DFT results

Calculations on NbV<sub>3</sub>S<sub>8</sub> [C2/m] with DFT (LDA) yield a magnetic moment per atom of 0.16 Bohr magnetons per atom.
With DFT-PBEsol, we obtain for MnRuCo<sub>2</sub>Pb<sub>2</sub> [P-3m1] (-0.75% uniaxial strain along [1-100]) a magnetic moment per atom of 0.92 Bohr magnetons per atom.
Calculations on Cu<sub>2</sub>CdSnO<sub>4</sub> [P-3m1] with DFT (r2SCAN) yield a magnetic moment per atom of 0.00 Bohr magnetons per atom.
With AM05, we obtain for WVN<sub>2</sub> [P4/mmm] (on the lattice of ZrVN2) (remark: doubtful) a magnetic moment per atom of 0.23 Bohr magnetons per atom.
Calculations on LaBCrO<sub>5</sub> [P3<sub>1</sub>] with PBE+U yield a magnetic moment per atom of 0.25 Bohr magnetons per atom.
With DFT-PBEsol, we obtain for Mn<sub>3</sub>AuZn<sub>4</sub> [Cmmm] a magnetic moment per atom of 1.10 Bohr magnetons per atom.
Calculations on Fe<sub>3</sub>Ni<sub>3</sub>O<sub>8</sub> [Imm2] (+0.8% uniaxial strain along [001]) with DFT (LDA) (remark: doubtful) yield a magnetic moment per atom of 0.43 Bohr magnetons per atom.
With DFT-PBE, we obtain for LaNiGe [P2<sub>1</sub>/c] a magnetic moment per atom of 0.00 Bohr magnetons per atom.
With DFT-PBE, we obtain for LaCeBr6 [P-6] (+3% uniaxial strain along [0001], other dimensions held) a magnetic moment per atom of 0.12 Bohr magnetons per atom.
Calculations on Cs<sub>2</sub>MnNiI<sub>6</sub> [P-3m1] with DFT-PBE yield a magnetic moment per atom of 0.30 Bohr magnetons per atom.
Calculations on CoPt<sub>2</sub>Ni [R3m] with DFT-PBEsol yield a magnetic moment per atom of 0.77 Bohr magnetons per atom.
With DFT (r2SCAN), we obtain for Ru<sub>3</sub>Ir<sub>2</sub>Co [P-3m1] (-1.5% uniaxial strain along [0001]) a magnetic moment per atom of 0.38 Bohr magnetons per atom.
Calculations on MnFe<sub>6</sub>Co [P4/mmm] (-0.5% biaxial strain in the (001) plane) with DFT-PBEsol yield a magnetic moment per atom of 2.05 Bohr magnetons per atom.
Calculations on LuFe<sub>2</sub>Co<sub>2</sub>Pb<sub>2</sub> [Pnnm] with DFT-PBE yield a magnetic moment per atom of 0.97 Bohr magnetons per atom.
Calculations on NiFe [P4/nmm] (+2% biaxial strain in the (110) plane, other dimensions held) with DFT (r2SCAN) yield a magnetic moment per atom of 1.73 Bohr magnetons per atom. In the lab, unstrained Fe0.5Ni0.5 (alloy, Fm-3m) shows a saturation moment per atom of 1.65 μB (magnetisation).
Calculations on SmSbTe [P4/nmm] (on the lattice of LaSbTe) with WC yield a magnetic moment per atom of 1.81 Bohr magnetons per atom.
Calculations on Mn<sub>3</sub>Co<sub>3</sub>Sn<sub>2</sub> [P-4m2] with WC yield a magnetic moment per atom of 1.49 Bohr magnetons per atom.
With rev-vdW-DF2, we obtain for WCrTe4 [P-6m2] (+2.4% biaxial strain in the (0001) plane) a magnetic moment per atom of 0.35 Bohr magnetons per atom.
With WC, we obtain for double perovskite Ba<sub>2</sub>CaIrO<sub>6</sub> (remark: not the ground state) a magnetic moment per atom of 0.26 Bohr magnetons per atom.
Calculations on cubic perovskite BaRuO3 [Pm-3m] with DFT-PBEsol yield a magnetic moment per atom of 0.25 Bohr magnetons per atom. In the lab, it shows a saturation moment per atom of 0.16 μB (3C cubic perovskite).
Calculations on scheelite-type KRuO<sub>4</sub> (+4.5% biaxial strain in the (110) plane, other dimensions held) with DFT-PBE yield a magnetic moment per atom of 0.16 Bohr magnetons per atom.
Calculations on MgFeBO<sub>4</sub> warwickite with PBE+U yield a magnetic moment per atom of 0.00 Bohr magnetons per atom.
Calculations on FeCoPdNi [Pmmm] (-1.5% uniaxial strain along [010]) with BLYP yield a magnetic moment per atom of 1.37 Bohr magnetons per atom. As measured, unstrained Fe0.25Co0.25Ni0.25Pd0.25 (alloy, Fm-3m) has a saturation moment per atom of 1.478 μB (magnetization isotherm at 50 K).
Calculations on CdFeC2O6 [R-3] with mBJ yield a magnetic moment per atom of 0.40 Bohr magnetons per atom.